DFT results

ScAl3C3 (space group P63/mmc), neutral O interstitial, 42-atom cell, from the pure elements / GGA-PBE (remark: doubtful: it includes the strain energy of another functional's geometry) / formation enthalpy 1.01 eV
Ge1 Se6 Sn2, neutral tin vacancy in a sheet, simulation box of 27 atoms / HSEsol / calculated widest DOS gap near the Fermi level E_F 1.107 eV / calculated highest occupied to lowest unoccupied eigenvalue gap 1.107 eV
orthorhombic Al7 Cu1 (space group Cmmm), neutral copper-on-aluminum antisite (next to 12 Al), 32-atom simulation cell, Cu-rich chemical potentials / GGA-PBE / formation enthalpy -0.08 eV
monoclinic ordered Mg0.8Zn0.2O(110) (space group C2/m), 11.3 Å thick film / GGA-PBE / electron affinity χ 3.26 eV
monoclinic AlNbO4 (space group C2/m), (100) surface, 5.8 Å film / GGA-PBE / ionization potential (IP) 7.58 eV
rhombohedral ordered Sn0.25Si0.75(11-20) (space group R3m), 12.2-Å-thick slab passivated with hydrogen / rVV10 / ionization potential (IP) 4.70 eV
ZrAs2S6 (space group P42/m) / GGA-PBEsol / calculated E_g 0.74 eV
tetragonal Ir1 O4 Pt1 (space group P-421m), phosphorus dopant on an oxygen site (next to 1 Ir and 2 Pt), 1 of 16 replaced / GGA-PBE / substitution energy 1.69 eV
hexagonal C6 Ta1 V4 W1 (space group P-6) / GGA-PBEsol / formation energy per atom -0.14 eV per atom
3R-WS2 (space group R3m), two-dimensional crystal, number of layers: 3 / vdW-DF (remark: doubtful) / ionization potential (IP) 5.37 eV [lab value: WS2 (R3m): ionisation energy 5.74 eV (film, 1 layer)]
tetragonal Al2 In1 P3(100) (space group I-4m2), 5.9 Å thick film / PET-OMat-S+D3(BJ) (machine-learned potential) / surface formation energy 1.07 J/m^2
orthorhombic Al3 In3 N8 Y2 (space group Cmm2) / r²SCAN / formation energy per atom -0.95 eV per atom
orthorhombic Cd1 Hg5 S4 Se4 Zn2 (space group Amm2) / r²SCAN / calculated E_g 0.18 eV
trigonal Mo1 N2 Ta1 (space group P-3m1), carbon dopant on a nitrogen site, with 12.5% carbon / RPBE / electronic DOS in a window of about ±0.4 eV centered on the Fermi energy 0.356 states/eV per atom
VNiSi (space group F-43m), Fe substituting for Ni, 25% Fe / GGA-PBEsol / a-axis length 5.401 Å / mean dopant-site bond length (CN = 8) 2.316 Å / volume change per atom -1.092 %
gamma-PtBi2, lead dopant on a bismuth site (site 3 of 3), with 16.7% lead / WC / electronic DOS in a window of about ±0.4 eV centered on the Fermi energy 0.446 states/eV per atom
Na4ZrCO6 (space group C2), (100) surface, 14.0 Å film / DFT-LDA / ionization potential (IP) 4.75 eV
Ag, (111) film, about 9 Å thick / GGA-PBEsol / a-axis length 2.864 Å / average nearest-neighbor distance 2.848 Å / thickness between the outermost atoms 6.960 Å
orthorhombic Ag3Sn(100), 9.8 Å thick film / GGA-PBE / electronic DOS in a window of about ±0.2 eV centered on the Fermi energy 0.279 states/eV per atom
orthorhombic Al2 As1 In1 P2 (space group Imm2) / HSE06@PBE / calculated lowest direct bandgap 1.881 eV
W2MoReS8 (space group Pm), sheet, 1 layer / PET-OMat-S (machine-learned potential) (remark: doubtful: it includes the strain energy of another functional's geometry) / formation energy per atom -0.74 eV per atom
monoclinic Ge3 S2 Se2 Sn1 (space group Pm), neutral native sulfur interstitial, 32-atom cell, chemical potentials of the pure elements / DFT-LDA (remark: doubtful: it includes the strain energy of another functional's geometry) / formation enthalpy 0.10 eV
cubic Mg2Si, neutral interstitial copper atom, 24-atom simulation cell, Si-rich chemical potentials / r²SCAN / formation enthalpy 1.05 eV
rhombohedral Cd1 Mg1 O4 Zn2 (space group R3m) / MACE-MPA-0 (machine-learned potential) / arithmetic mean of the Voigt and Reuss shear moduli 34.70 GPa / Young's modulus E in the Hill approximation 93.92 GPa / single-crystal elastic constant C11 161.8 GPa / single-crystal elastic constant C12 76.19 GPa / single-crystal elastic constant C13 71.49 GPa / single-crystal elastic constant C33 201.5 GPa